Computed values

When YRbS2 in R3m, rhombohedral is calculated with HSE, the computed E_g is 3.4 eV. Measurements on YRbS2 (R-3m) find a band gap of 4.04 eV (doped, band edge in photoluminescence excitation).
When TeO3 in R-3c (-4.5% biaxial strain in the (11-20) plane) is calculated with r²SCAN0+SOC, the computed E_g is 4.6 eV. Experiment gives unstrained TeO3 (VF3-type rhombohedral (phase I, beta-TeO3), R-3c) a band gap of 3.25 eV (powder).
When AcCsSe2 in P63/mmc, hexagonal (+0.8% biaxial strain in the (11-20) plane) is calculated with HSE, the computed E_g is 3.3 eV.
When ordered ZnSe0.125Te0.875 in P-4m2, tetragonal is calculated with HSE12, the computed E_g is 2.4 eV.
When Pt2PdZrSc2 in C2/c, monoclinic (-1% biaxial strain in the (001) plane) is calculated with r²SCAN, the computed E_g is 0.0 eV.
When MgAl2TiO6 in R3 (-3.6% uniaxial strain along [0001], other dimensions held) is calculated with r²SCAN, the computed E_g is 3.8 eV.
We ran HSE on Mo2Ti3Nb4 in P-3m1, trigonal (on the lattice of Nb4W3Mo2) and found that its computed E_g is 0.0 eV.
When ilmenite-type ZnSiO3 in R-3 (at 5 GPa) is calculated with LDA (VWN), the computed E_g is 4.2 eV.